Computed values

[DFT-r2SCAN] gallium telluride (P6_3/mmc): mean atomic volume = 31.9 Å3/atom; vs expt.: GaTe (C2/m): volume 29.94 Å³/atom (diffraction)
[vdW-DF-cx] ReO2I2 (I4/mmm): mean atomic volume = 23.2 Å3/atom